Calculated properties

crystal & theory & atomic volume [Å^3/atom] & measured \\
\hline
CaC2-type barium peroxide & SevenNet-0+D3(BJ) (machine-learned potential) & 17.0 & volume = 16.33 Å³/atom (diffraction) \\